Calculated properties

1. NaSc(SeO3)2 (Pnma), on the r2SCAN structure: r²SCANh computed energy band gap 5.2 eV [experiment: optical gap = 5.5 eV (298 K, UV-vis diffuse reflectance)]
2. defect chalcopyrite zinc indium telluride, cell and ions relaxed in r2SCAN+rVV10: G₀W₀@r²SCAN computed energy band gap 2.0 eV [experiment: band gap = 1.4 eV (indirect, photoconductivity)]